compound & symmetry & functional & result & expt. \\
\hline
Li3FePtO5 & P21/m & r2SCAN+U & calculated bandgap energy 1.92 eV & - \\
NaVP2S6 & Fdd2 & r2SCAN & mean atomic volume 23.8 A^3/atom & - \\
LaPt$_5$ & P6/mmm, hexagonal & PBE & mean atomic volume 19.0 A^3/atom & volume = 18.42 Å³/atom (diffraction) \\
Ag$_2$ReBr$_6$ & R$\bar{3}$, rhombohedral & r2SCAN+rVV10 & mean atomic volume 26.8 A^3/atom & - \\
CaCoOS & P63mc & r2SCAN & E$_{form}$ -1.87 eV atom⁻¹ & - \\
Rb$_2$PtAs$_2$ & Cmcm, orthorhombic & HSEsol & calculated bandgap energy 1.24 eV & - \\
chalcopyrite CdSiAs$_2$ & - & r2SCAN & high-frequency dielectric constant ε$_∞$ (r2SCAN) 11.20 & electronic permittivity = 11.6 (in the basal plane) \\
BiOF & Ccc2, orthorhombic & HSE06 & calculated direct gap E$_g$^dir 5.04 eV; ρ 4.33 g/cc; formation energy with respect to competing phases 130 meV per atom & BiOF (P4/nmm): band gap = 3.4 eV; BiOF (zavaritskite, P4/nmm): density = 9 g/cm³ (measured specific gravity) \\